Relaxed structures from a DFT study of Rh on Li's site in LiTaO3 (R3c)

They can include metastable forms and reference structures, such as a clean host or a free molecule. Learned potentials proposed many of the starting structures, and made any amorphous part.

A periodic cell (Li15O48RhTa16, charge +5, atomic moments summing to 2.8 μB), relaxed in r2SCAN with forces of up to 0.12 eV/Å left:
80
Lattice="5.1374 -8.8982 0 -5.1374 -8.8982 0 -5.1374 -2.9661 -9.201" pbc="T T T"
Li -5.16 -11.801 -9.179
Li -2.619 -7.46 -9.168
Li -7.638 -7.429 -9.169
Ta -5.136 -14.832 -8.442
Ta -2.599 -10.432 -8.406
Ta -7.74 -10.329 -8.404
Ta -5.08 -5.929 -8.404
Li -5.134 -8.893 -7.696
O -1.614 -15.015 -7.49
O -6.731 -11.686 -7.495
O -4.24 -10.602 -7.478
O -1.918 -8.89 -7.492
O -7.058 -8.822 -7.485
O -4.107 -7.269 -7.488
O -4.198 -19.424 -7.385
O -4.14 -16.15 -7.447
O -6.775 -15.033 -7.446
O -4.491 -13.315 -7.446
O -1.629 -11.726 -7.387
O -4.438 -4.441 -7.396
Li -2.566 -13.375 -6.865
Li -7.681 -13.327 -6.875
Li -0.024 -8.888 -6.862
Ta -0.005 -11.87 -6.254
Ta -2.618 -16.298 -6.193
Ta -5.129 -11.92 -6.201
Ta -2.528 -7.38 -6.199
O -3.217 -14.757 -5.204
O -6.161 -13.211 -5.206
O -5.89 -10.374 -5.163
O -3.49 -8.814 -5.167
O -0.902 -7.629 -5.196
O -6.036 -7.52 -5.164
O -3.526 -17.583 -5.129
O -1.005 -13.114 -5.097
O -3.563 -12.057 -5.125
O -0.572 -10.365 -5.1
O -3.191 -5.954 -5.128
O -3.557 -3.215 -5.089
Li 0.027 -14.705 -4.713
Li -2.47 -10.471 -4.731
Li 2.441 -10.418 -4.718
Li 0.001 -5.931 -4.559
Ta -5.135 -8.906 -4.265
Ta -2.605 -13.425 -3.89
Ta -0.054 -8.829 -3.887
Ta -2.486 -4.437 -3.894
Li 0.003 -11.859 -3.414
O -4.208 -13.564 -2.857
O 0.924 -13.574 -2.907
O -1.937 -11.805 -2.918
O 1.019 -10.212 -2.911
O 0.637 -7.361 -2.866
O -1.556 -5.759 -2.86
O -1.577 -14.681 -2.822
O -1.647 -9.083 -2.813
O -1.904 -2.922 -2.825
O -1.489 -17.957 -2.721
O -4.25 -10.111 -2.725
O -4.533 -7.531 -2.719
Li -2.52 -7.354 -2.28
Li 2.498 -7.397 -2.287
Li 0.024 -3.034 -2.277
Ta 0.027 -14.62 -1.608
Ta -2.404 -10.514 -1.611
Ta 2.375 -10.463 -1.612
Ta -0.003 -5.934 -1.562
Rh -5.137 -8.897 -1.435
O -0.854 -16.32 -0.567
O -3.563 -11.649 -0.577
O -3.431 -8.898 -0.573
O 1.977 -8.884 -0.581
O -3.544 -6.164 -0.574
O -0.584 -4.371 -0.553
O -0.852 -1.484 -0.574
O -0.707 -13.318 -0.496
O 1.6 -11.749 -0.505
O -0.906 -10.541 -0.5
O -1.057 -7.217 -0.549
O 1.636 -6.205 -0.54

A periodic cell (Li15O48RhTa16, charge +3, atomic moments summing to 1 μB), relaxed in r2SCAN with forces of up to 0.14 eV/Å left:
80
Lattice="5.1374 -8.8982 0 -5.1374 -8.8982 0 -5.1374 -2.9661 -9.201" pbc="T T T"
Li -5.147 -11.806 -9.174
Li -2.628 -7.452 -9.161
Li -7.646 -7.447 -9.148
Ta -5.135 -14.833 -8.454
Ta -7.77 -10.378 -8.451
Ta -5.114 -5.877 -8.454
Ta -2.567 -10.436 -8.438
Li -5.144 -8.879 -7.701
O -1.615 -15.029 -7.48
O -6.731 -11.68 -7.486
O -4.232 -10.599 -7.49
O -1.919 -8.888 -7.5
O -7.082 -8.84 -7.504
O -4.109 -7.249 -7.5
O -4.21 -19.429 -7.398
O -4.145 -16.141 -7.439
O -6.769 -15.031 -7.444
O -4.5 -13.313 -7.448
O -1.63 -11.726 -7.387
O -4.437 -4.438 -7.397
Li -2.576 -13.383 -6.856
Li -7.677 -13.331 -6.87
Li -0.023 -8.881 -6.85
Ta -2.596 -16.317 -6.201
Ta -5.13 -11.89 -6.205
Ta -0.003 -11.874 -6.243
Ta -2.549 -7.386 -6.219
O -3.2 -14.762 -5.203
O -6.161 -13.201 -5.209
O -3.486 -8.818 -5.17
O -0.911 -7.647 -5.203
O -6.033 -7.537 -5.165
O -3.519 -17.6 -5.144
O -1.001 -13.118 -5.099
O -3.552 -12.051 -5.145
O -5.869 -10.365 -5.146
O -0.571 -10.374 -5.099
O -3.203 -5.952 -5.144
O -3.548 -3.208 -5.102
Li 0.016 -14.722 -4.677
Li -2.465 -10.463 -4.678
Li 2.466 -10.42 -4.656
Li 0.002 -5.944 -4.587
Ta -5.108 -8.894 -4.212
Ta -2.613 -13.401 -3.877
Ta -0.025 -8.845 -3.875
Ta -2.498 -4.452 -3.891
Li 0.001 -11.839 -3.362
O 0.914 -13.569 -2.911
O -4.231 -13.545 -2.868
O -1.961 -11.785 -2.918
O 1.056 -10.197 -2.903
O 0.658 -7.349 -2.884
O -1.566 -5.783 -2.869
O -1.588 -14.656 -2.832
O -1.617 -9.1 -2.836
O -4.502 -7.466 -2.771
O -1.925 -2.943 -2.845
O -1.506 -17.962 -2.732
O -4.25 -10.136 -2.736
Li -2.532 -7.404 -2.266
Li 2.525 -7.392 -2.272
Li -0.008 -2.995 -2.248
Ta 0.026 -14.65 -1.594
Ta -2.448 -10.473 -1.569
Ta 2.446 -10.462 -1.556
Ta -0.005 -5.937 -1.564
Rh -5.147 -8.861 -1.464
O -0.93 -16.255 -0.594
O -3.539 -11.684 -0.565
O -3.309 -8.864 -0.612
O 1.936 -8.885 -0.573
O -1.033 -7.222 -0.551
O -3.54 -6.119 -0.56
O -0.909 -1.625 -0.57
O -0.71 -13.316 -0.501
O 1.599 -11.762 -0.503
O -0.908 -10.538 -0.5
O 1.63 -6.19 -0.548
O -0.596 -4.407 -0.542

A periodic cell (Li15O48RhTa16, charge -1, atomic moments summing to 1 μB), relaxed in r2SCAN with forces of up to 0.31 eV/Å left:
80
Lattice="5.1374 -8.8982 0 -5.1374 -8.8982 0 -5.1374 -2.9661 -9.201" pbc="T T T"
Li -7.665 -16.345 -9.182
Li -5.228 -11.821 -9.17
Li -7.649 -7.353 -9.166
Ta -2.55 -10.443 -8.584
Ta -5.101 -14.795 -8.505
Ta -7.735 -10.369 -8.499
Ta -5.079 -5.905 -8.469
O -4.211 -19.443 -7.498
O -4.107 -16.126 -7.538
O -6.751 -15.046 -7.54
O -1.606 -14.998 -7.52
O -4.481 -13.28 -7.505
O -6.696 -11.672 -7.536
O -4.206 -10.579 -7.525
O -1.938 -8.892 -7.535
O -7.055 -8.834 -7.54
O -4.107 -7.284 -7.532
O -1.604 -11.759 -7.442
O -4.393 -4.484 -7.367
Li -5.119 -8.884 -6.971
Li -0.025 -8.882 -6.874
Li -7.637 -13.351 -6.832
Li -2.581 -13.367 -6.818
Ta -2.547 -16.307 -6.208
Ta 0.03 -11.871 -6.203
Ta -5.105 -11.803 -6.217
Ta -2.546 -7.431 -6.226
O -0.886 -7.628 -5.27
O -3.535 -17.611 -5.231
O -3.186 -14.753 -5.244
O -6.116 -13.163 -5.25
O -0.984 -13.156 -5.193
O -3.485 -12.034 -5.215
O -5.771 -10.299 -5.227
O -0.611 -10.327 -5.224
O -3.543 -8.731 -5.209
O -6.03 -7.585 -5.245
O -3.159 -5.892 -5.233
O -3.458 -3.138 -5.234
Li -5.093 -5.89 -4.658
Li -2.517 -10.363 -4.587
Li 0.019 -5.938 -4.572
Li 2.576 -10.366 -4.531
Ta -2.569 -13.317 -3.89
Ta -5.111 -8.861 -3.915
Ta 0.013 -8.883 -3.905
Ta -2.51 -4.398 -3.926
O -1.645 -17.93 -2.968
O 0.941 -13.476 -2.973
O 0.653 -7.327 -2.995
O -1.947 -2.856 -2.981
O -1.549 -14.624 -2.945
O -4.209 -13.525 -2.919
O -1.912 -11.78 -2.935
O -4.144 -10.19 -2.908
O 1.036 -10.177 -2.937
O -1.632 -9.09 -2.94
O -4.469 -7.321 -2.943
O -1.555 -5.728 -2.922
Li -2.591 -16.211 -2.346
Li -5.16 -11.849 -2.343
Li 0.036 -11.785 -2.303
Li -2.532 -7.396 -2.28
Ta 0.077 -14.708 -1.668
Ta -2.551 -10.371 -1.587
Ta 2.586 -10.26 -1.562
Ta 0.003 -5.94 -1.571
O -0.877 -2.085 -0.785
O -0.6 -13.208 -0.676
O 1.668 -8.771 -0.688
O -1.026 -7.265 -0.651
O 1.66 -6.126 -0.654
O -1.026 -15.9 -0.643
O -3.503 -11.698 -0.589
O 1.603 -11.625 -0.592
O -0.911 -10.546 -0.617
O -3.176 -8.825 -0.646
O -3.471 -6.096 -0.634
O -0.603 -4.518 -0.517
Rh 4.529 -9.009 -0.373

A periodic cell (Li15O48RhTa16, charge -1, atomic moments summing to 1 μB), relaxed in r2SCAN with forces of up to 0.21 eV/Å left:
80
Lattice="5.1374 -8.8982 0 -5.1374 -8.8982 0 -5.1374 -2.9661 -9.201" pbc="T T T"
Li -5.189 -11.839 -9.186
Li -7.653 -7.43 -9.182
Li -2.571 -7.426 -9.194
Rh -10.058 -11.965 -9.009
Ta -5.127 -14.818 -8.53
Ta -7.846 -10.423 -8.473
Ta -2.573 -10.388 -8.529
Ta -5.11 -5.855 -8.535
O -4.499 -13.278 -7.564
O -4.21 -10.586 -7.557
O -7.056 -8.796 -7.561
O -4.115 -7.259 -7.559
O -4.108 -16.101 -7.536
O -6.762 -15.057 -7.549
O -1.59 -14.973 -7.536
O -6.731 -11.696 -7.534
O -1.566 -11.722 -7.535
O -1.907 -8.874 -7.55
O -4.308 -4.497 -7.386
O -4.052 -19.151 -7.082
Li -5.156 -8.884 -7.01
Li -2.551 -13.346 -6.85
Li -7.591 -13.384 -6.828
Li -0.034 -8.739 -6.821
Ta -2.516 -16.33 -6.24
Ta -5.143 -11.849 -6.218
Ta 0.075 -11.792 -6.241
Ta -2.605 -7.426 -6.236
O -3.181 -14.738 -5.288
O -6.132 -13.201 -5.266
O -5.789 -10.32 -5.259
O -0.915 -7.621 -5.268
O -3.528 -17.523 -5.155
O -0.994 -13.12 -5.247
O -3.509 -12.041 -5.243
O -0.665 -10.327 -5.197
O -3.562 -8.758 -5.247
O -6.021 -7.593 -5.232
O -3.189 -5.907 -5.231
O -3.471 -3.185 -5.187
Li -2.585 -19.256 -4.67
Li -5.096 -14.833 -4.59
Li 0.004 -14.77 -4.641
Li -2.551 -10.387 -4.615
Ta -2.555 -13.363 -3.956
Ta -5.13 -8.887 -3.914
Ta -0.021 -8.884 -3.926
Ta -2.554 -4.459 -3.908
O -1.644 -17.998 -2.953
O -1.544 -14.666 -2.97
O -4.19 -13.562 -2.957
O -1.896 -11.814 -2.968
O 0.989 -10.236 -2.973
O -1.653 -9.095 -2.964
O -1.909 -2.928 -2.979
O 0.935 -13.561 -2.948
O -4.142 -10.232 -2.943
O -4.463 -7.381 -2.93
O 0.638 -7.374 -2.922
O -1.551 -5.776 -2.925
Li -2.571 -16.289 -2.329
Li 0.006 -11.875 -2.341
Li -2.532 -7.427 -2.266
Li -0.016 -3.003 -2.301
Ta -2.542 -10.438 -1.669
Ta 2.519 -10.393 -1.665
Ta 0.009 -14.815 -1.625
Ta -0.009 -5.951 -1.579
O -1.021 -16.122 -0.688
O -0.652 -13.302 -0.65
O -3.533 -11.745 -0.662
O 1.537 -11.728 -0.68
O -0.916 -10.588 -0.653
O -3.033 -8.812 -0.745
O -1.005 -1.868 -0.736
O 1.932 -8.869 -0.642
O -0.996 -7.209 -0.586
O 1.675 -6.154 -0.643
O -3.509 -6.125 -0.608
O -0.594 -4.42 -0.615

A periodic cell (Li15O48RhTa16, charge -2), relaxed in r2SCAN with forces of up to 0.31 eV/Å left:
80
Lattice="5.1374 -8.8982 0 -5.1374 -8.8982 0 -5.1374 -2.9661 -9.201" pbc="T T T"
Li -2.53 -16.245 -9.146
Li -5.245 -11.829 -9.109
Li -2.542 -7.51 -9.113
Ta -2.494 -10.578 -8.599
Ta -5.103 -14.799 -8.472
Ta -7.766 -10.39 -8.47
Ta -5.099 -5.901 -8.457
O -4.234 -19.457 -7.463
O -4.109 -16.143 -7.534
O -6.756 -15.073 -7.52
O -1.626 -15.012 -7.495
O -4.493 -13.308 -7.459
O -6.719 -11.689 -7.501
O -4.213 -10.626 -7.504
O -7.066 -8.867 -7.5
O -1.982 -8.925 -7.51
O -4.135 -7.281 -7.504
O -4.443 -4.463 -7.367
O -1.671 -11.754 -7.292
Li -5.111 -8.909 -6.896
Li -0.035 -8.88 -6.854
Li -2.602 -13.401 -6.773
Li -2.522 -4.494 -6.817
Ta -2.547 -16.332 -6.175
Ta -0.017 -11.883 -6.166
Ta -5.104 -11.784 -6.187
Ta -2.585 -7.499 -6.208
O -3.607 -17.619 -5.255
O -3.195 -14.772 -5.207
O -6.117 -13.177 -5.219
O -3.5 -12.062 -5.16
O -5.76 -10.315 -5.172
O -0.652 -10.341 -5.179
O -6.062 -7.61 -5.198
O -0.928 -7.64 -5.239
O -3.165 -5.893 -5.223
O -3.481 -3.149 -5.214
O -0.973 -13.2 -5.134
O -3.612 -8.716 -5.149
Li -2.59 -10.359 -4.58
Li -5.072 -5.953 -4.64
Li -0.003 -5.959 -4.551
Li 2.551 -10.362 -4.534
Ta -2.575 -13.34 -3.855
Ta -0.021 -8.904 -3.881
Ta -2.518 -4.417 -3.93
Ta -5.196 -8.879 -3.739
O -1.88 -17.919 -3.15
O -4.466 -7.282 -2.965
O 0.617 -7.335 -2.983
O -1.966 -2.85 -2.989
O -1.57 -14.657 -2.891
O -4.206 -13.542 -2.868
O 0.945 -13.478 -2.929
O -1.903 -11.812 -2.889
O -4.133 -10.26 -2.913
O 0.966 -10.197 -2.909
O -1.667 -9.092 -2.908
O -1.559 -5.722 -2.886
Li -2.665 -16.218 -2.375
Li -0.051 -2.989 -2.369
Li 0.053 -11.793 -2.251
Li -2.536 -7.391 -2.261
Ta 0.071 -14.699 -1.641
Ta -2.56 -10.397 -1.565
Ta 2.6 -10.254 -1.582
Ta 0.003 -5.969 -1.524
O -0.869 -2.148 -0.805
Rh 4.579 -9.056 -0.653
O 1.624 -8.813 -0.653
O 1.676 -6.191 -0.653
O -0.966 -15.941 -0.579
O -0.62 -13.233 -0.647
O 1.587 -11.622 -0.58
O -0.93 -10.551 -0.584
O -3.205 -8.843 -0.622
O -1.043 -7.293 -0.622
O -3.472 -6.11 -0.61
O -3.496 -11.719 -0.547
O -0.607 -4.562 -0.461

A periodic cell (Li15O48RhTa16, charge +4, atomic moments summing to 1.9 μB), relaxed in r2SCAN with forces of up to 0.13 eV/Å left:
80
Lattice="5.1374 -8.8982 0 -5.1374 -8.8982 0 -5.1374 -2.9661 -9.201" pbc="T T T"
Li -7.65 -16.27 -9.162
Li -2.647 -16.288 -9.167
Rh 0.013 -11.838 -8.903
Ta -5.138 -14.826 -8.463
Ta -7.55 -10.329 -8.515
Ta -2.7 -10.3 -8.487
Ta -5.182 -6.078 -8.533
O -4.243 -19.535 -7.592
O -1.52 -11.718 -7.579
O -4.531 -4.314 -7.627
O -4.113 -16.142 -7.521
O -6.784 -15.049 -7.516
O -1.642 -15.039 -7.506
O -4.502 -13.275 -7.531
O -6.711 -11.706 -7.51
O -4.228 -10.563 -7.487
O -7.052 -8.858 -7.497
O -1.914 -8.856 -7.529
O -4.14 -7.238 -7.505
Li -5.142 -17.743 -6.918
Li -7.676 -13.358 -6.934
Li -2.593 -13.373 -6.946
Li -5.137 -8.875 -6.729
Ta -2.589 -16.317 -6.158
Ta -5.129 -11.883 -6.157
Ta -2.561 -7.399 -6.164
Ta -0.016 -11.859 -6.01
O -3.614 -17.648 -5.229
O -3.22 -14.788 -5.188
O -6.13 -13.2 -5.196
O -0.96 -13.238 -5.174
O -3.469 -12.099 -5.216
O -5.758 -10.341 -5.22
O -0.708 -10.349 -5.164
O -3.585 -8.714 -5.231
O -6.079 -7.643 -5.218
O -0.93 -7.624 -5.191
O -3.2 -5.849 -5.225
O -3.477 -3.122 -5.189
Li -5.139 -14.845 -4.673
Li -2.655 -10.368 -4.609
Li -7.665 -10.315 -4.605
Li -5.102 -6.012 -4.643
Ta -2.584 -13.406 -3.879
Ta -5.137 -8.899 -3.877
Ta -0.032 -8.87 -3.871
Ta -2.503 -4.432 -3.893
O -1.65 -18.013 -2.934
O -1.585 -14.692 -2.851
O -4.221 -13.539 -2.892
O 0.946 -13.516 -2.9
O -1.908 -11.849 -2.91
O -4.104 -10.221 -2.944
O 0.994 -10.196 -2.893
O -1.645 -9.082 -2.854
O 0.651 -7.353 -2.909
O -4.497 -7.342 -2.944
O -1.564 -5.773 -2.899
O -1.904 -2.921 -2.881
Li -2.574 -16.355 -2.386
Li -5.12 -11.82 -2.367
Li -2.592 -7.4 -2.395
Li 0.015 -11.83 -2.231
Ta 0.089 -14.73 -1.678
Ta -2.539 -10.491 -1.655
Ta 0.014 -5.934 -1.651
Ta 2.513 -10.363 -1.624
O -0.836 -16.326 -0.569
O -0.619 -13.327 -0.605
O -3.595 -11.7 -0.612
O 1.567 -11.671 -0.612
O -0.947 -10.602 -0.611
O -3.375 -8.898 -0.583
O 1.97 -8.802 -0.629
O -0.977 -7.288 -0.629
O -3.482 -6.183 -0.618
O 1.667 -6.117 -0.617
O -0.686 -4.409 -0.627
O -0.875 -1.566 -0.595
Li 0.023 -8.979 0

A periodic cell (Li15O48RhTa16, charge -2), relaxed in r2SCAN with forces of up to 0.30 eV/Å left:
80
Lattice="5.1374 -8.8982 0 -5.1374 -8.8982 0 -5.1374 -2.9661 -9.201" pbc="T T T"
Li -5.205 -11.846 -9.154
Li -2.545 -7.509 -9.154
Li -2.504 -16.243 -9.117
Ta -5.003 -5.743 -8.572
Ta -5.185 -14.805 -8.491
Ta -7.779 -10.387 -8.481
Ta -2.53 -10.421 -8.472
O -4.132 -16.102 -7.526
O -6.781 -15.022 -7.475
O -1.578 -15.031 -7.521
O -4.513 -13.274 -7.537
O -6.745 -11.702 -7.504
O -1.582 -11.731 -7.458
O -4.197 -10.581 -7.503
O -1.905 -8.867 -7.51
O -7.08 -8.835 -7.508
O -4.098 -7.238 -7.517
O -4.193 -19.406 -7.322
O -4.415 -4.538 -7.178
Li -5.158 -8.864 -7.033
Li -2.557 -13.376 -6.855
Li 0.017 -8.83 -6.811
Li -2.51 -4.443 -6.761
Ta -2.517 -16.278 -6.236
Ta 0.016 -11.854 -6.163
Ta -5.142 -11.842 -6.188
Ta -2.64 -7.426 -6.21
O -3.586 -17.577 -5.218
O -3.212 -14.765 -5.249
O -6.158 -13.172 -5.207
O -1.022 -13.169 -5.159
O -3.518 -12.081 -5.225
O -5.815 -10.32 -5.238
O -0.671 -10.341 -5.191
O -3.587 -8.734 -5.2
O -6.057 -7.622 -5.188
O -0.937 -7.609 -5.222
O -3.185 -5.906 -5.156
O -3.501 -3.143 -5.113
Li -2.6 -19.216 -4.654
Li -5.135 -5.911 -4.69
Li -2.57 -10.392 -4.501
Li 0.022 -5.912 -4.536
Ta -2.573 -13.361 -3.88
Ta -5.15 -8.919 -3.854
Ta -0.048 -8.858 -3.922
Ta -2.575 -4.449 -3.851
O -4.131 -10.364 -3.102
O -4.248 -13.586 -2.969
O -1.678 -9.175 -2.995
O -1.693 -18.009 -2.946
O -1.592 -14.686 -2.891
O 0.908 -13.541 -2.892
O -1.955 -11.846 -2.911
O 0.957 -10.224 -2.932
O -4.484 -7.363 -2.923
O 0.599 -7.38 -2.879
O -1.585 -5.771 -2.86
O -1.916 -2.927 -2.885
Li -2.544 -7.439 -2.438
Li -0.084 -11.85 -2.282
Li 2.525 -7.4 -2.26
Li -0.017 -3.058 -2.346
Ta -0.004 -14.822 -1.577
Ta -2.69 -10.409 -1.576
Ta 2.449 -10.381 -1.64
Ta 0.013 -5.894 -1.511
O -2.823 -8.549 -0.856
O -3.493 -11.976 -0.68
O -1.007 -16.15 -0.614
O -0.667 -13.305 -0.606
O 1.51 -11.702 -0.64
O -1.001 -10.59 -0.582
O 1.903 -8.841 -0.619
O 1.691 -6.148 -0.606
O -0.631 -4.348 -0.628
O -1.08 -1.725 -0.58
Rh -4.659 -9.285 -0.52
O -3.536 -6.065 -0.548
O -0.882 -7.125 -0.432

A periodic cell (Li15O48RhTa16, charge -1, atomic moments summing to 1 μB), relaxed in r2SCAN with forces of up to 0.21 eV/Å left:
80
Lattice="5.1374 -8.8982 0 -5.1374 -8.8982 0 -5.1374 -2.9661 -9.201" pbc="T T T"
Li -5.142 -11.839 -9.177
Li -7.647 -7.378 -9.165
Li -2.61 -7.418 -9.161
Rh -0.107 -11.976 -8.951
Ta -5.134 -14.835 -8.509
Ta -7.719 -10.364 -8.512
Ta -2.544 -10.407 -8.509
Ta -5.093 -5.757 -8.44
O -4.221 -19.424 -7.479
O -4.112 -16.137 -7.539
O -6.753 -15.067 -7.517
O -1.624 -14.992 -7.517
O -4.521 -13.288 -7.538
O -6.738 -11.689 -7.523
O -4.236 -10.582 -7.546
O -1.887 -8.909 -7.517
O -7.06 -8.832 -7.546
O -4.082 -7.272 -7.54
O -1.714 -11.771 -7.393
Li -5.126 -8.865 -7.002
O -4.288 -4.734 -7.011
Li -7.549 -13.391 -6.787
Li -2.645 -13.392 -6.817
Li -0.005 -8.867 -6.825
Ta -2.541 -16.303 -6.208
Ta 0.03 -11.949 -6.219
Ta -5.136 -11.827 -6.21
Ta -2.607 -7.444 -6.217
O -6.141 -13.184 -5.251
O -0.891 -7.661 -5.267
O -3.537 -17.615 -5.229
O -3.228 -14.77 -5.247
O -1.04 -13.174 -5.182
O -3.524 -12.057 -5.212
O -0.591 -10.371 -5.207
O -5.802 -10.318 -5.232
O -3.565 -8.777 -5.22
O -6.042 -7.602 -5.234
O -3.466 -3.141 -5.166
O -3.117 -5.974 -5.12
Li -5.109 -5.901 -4.671
Li -2.514 -10.4 -4.618
Li 2.559 -10.362 -4.6
Li -0.02 -5.956 -4.568
Ta -2.589 -13.35 -3.898
Ta -5.131 -8.899 -3.892
Ta -0.014 -8.887 -3.935
Ta -2.552 -4.423 -3.898
O -1.577 -14.658 -2.958
O 0.916 -13.521 -2.954
O -1.651 -9.109 -2.955
O -1.651 -17.983 -2.932
O -4.225 -13.55 -2.907
O -1.936 -11.813 -2.93
O -4.155 -10.223 -2.909
O 1.007 -10.226 -2.944
O -4.489 -7.362 -2.932
O 0.629 -7.372 -2.935
O -1.563 -5.743 -2.892
O -1.892 -2.913 -2.927
Li -0.012 -11.85 -2.329
Li -2.547 -7.41 -2.306
Li 2.547 -7.378 -2.281
Li -0.02 -2.973 -2.212
Ta 0.007 -14.782 -1.641
Ta -2.547 -10.39 -1.618
Ta 2.516 -10.376 -1.642
Ta -0.015 -5.899 -1.557
O -1.115 -15.997 -0.718
O -0.65 -13.254 -0.66
O -3.151 -8.827 -0.683
O -0.966 -1.803 -0.697
O -3.552 -11.677 -0.59
O 1.567 -11.706 -0.638
O -0.912 -10.567 -0.632
O 1.902 -8.855 -0.636
O -1.02 -7.246 -0.614
O -3.513 -6.12 -0.617
O 1.613 -6.144 -0.589
O -0.602 -4.4 -0.574

A periodic cell (Li15O48RhTa16, charge +3, atomic moments summing to 1 μB), relaxed in r2SCAN with forces of up to 0.13 eV/Å left:
80
Lattice="5.1374 -8.8982 0 -5.1374 -8.8982 0 -5.1374 -2.9661 -9.201" pbc="T T T"
Li -5.142 -11.794 -9.173
Li -7.646 -7.441 -9.167
Li -2.635 -7.443 -9.145
Ta -5.137 -14.834 -8.453
Ta -2.534 -10.431 -8.457
Ta -7.763 -10.358 -8.435
Ta -5.108 -5.883 -8.449
Li -5.115 -8.892 -7.673
O -1.612 -15.019 -7.483
O -6.731 -11.687 -7.503
O -4.222 -10.615 -7.497
O -1.935 -8.883 -7.481
O -7.06 -8.828 -7.5
O -4.111 -7.24 -7.506
O -4.2 -19.42 -7.386
O -4.138 -16.146 -7.448
O -6.766 -15.033 -7.438
O -4.492 -13.324 -7.442
O -1.621 -11.725 -7.394
O -4.438 -4.428 -7.41
Li -2.569 -13.374 -6.86
Li -7.676 -13.334 -6.858
Li -0.028 -8.877 -6.847
Ta -2.594 -16.313 -6.2
Ta -5.123 -11.897 -6.222
Ta -0.005 -11.871 -6.24
Ta -2.552 -7.389 -6.204
O -3.207 -14.76 -5.208
O -6.171 -13.194 -5.214
O -5.895 -10.374 -5.169
O -3.511 -8.805 -5.17
O -0.914 -7.638 -5.194
O -6.041 -7.541 -5.15
O -3.526 -17.595 -5.149
O -1.007 -13.122 -5.114
O -3.556 -12.045 -5.142
O -0.578 -10.366 -5.102
O -3.213 -5.948 -5.147
O -3.562 -3.21 -5.092
Li -2.478 -10.447 -4.692
Li 2.45 -10.427 -4.655
Li 0.011 -14.726 -4.645
Li -0.01 -5.929 -4.586
Ta -5.143 -8.933 -4.212
Ta -2.614 -13.407 -3.886
Ta -0.026 -8.838 -3.873
Ta -2.509 -4.455 -3.883
Li 0.023 -11.869 -3.354
O 0.919 -13.614 -2.903
O -4.222 -13.543 -2.868
O -1.926 -11.799 -2.92
O 1.045 -10.201 -2.909
O 0.666 -7.353 -2.878
O -1.552 -5.782 -2.88
O -1.581 -14.651 -2.848
O -4.209 -10.171 -2.776
O -1.621 -9.086 -2.826
O -1.934 -2.938 -2.849
O -1.515 -17.947 -2.736
O -4.527 -7.514 -2.734
Li -2.526 -7.383 -2.266
Li 2.556 -7.387 -2.251
Li -0.019 -2.998 -2.26
Ta -0.006 -14.679 -1.554
Ta -2.427 -10.5 -1.597
Ta 2.431 -10.445 -1.566
Ta -0.001 -5.936 -1.562
Rh -5.101 -8.907 -1.466
O -0.957 -16.204 -0.581
O -3.531 -11.67 -0.563
O -3.334 -8.861 -0.601
O 1.923 -8.893 -0.565
O -1.042 -7.22 -0.561
O -3.529 -6.127 -0.566
O -0.595 -4.39 -0.556
O -0.888 -1.599 -0.608
O -0.719 -13.31 -0.496
O 1.601 -11.753 -0.508
O -0.902 -10.537 -0.502
O 1.619 -6.177 -0.537
